Computed values

compound & symmetry & theory & compression modulus [GPa] & observed \\
\hline
Cu2InBTe2Se2 & P1 & DFT (PBEsol) & 69 & - \\
Sn3GeSi & R3m & DFT (PBEsol) & 52 & - \\
RuIr3 & Pmmm & DFT (PBEsol) & 382 & Ir0.75Ru0.25 (alloy, Fm-3m): bulk modulus 332 GPa (X-ray diffraction in a diamond anvil cell) \\
V$_{4}$W & I4/m & PET-OMat-S (machine-learned potential) & 188 & - \\
Rb$_{3}$NaI$_{8}$ & Cm & DFT (PBEsol) & 10 & - \\
Al3P2As & Pmm2 & DFT (PBEsol) & 82 & - \\
Cd$_{3}$Zn$_{2}$Se$_{4}$Te & Imm2 & Stillinger-Weber (force field) & 59 & - \\
AgGa$_{3}$As$_{2}$Te$_{2}$ & P$\bar{4}$m2 & DFT (LDA) & 62 & - \\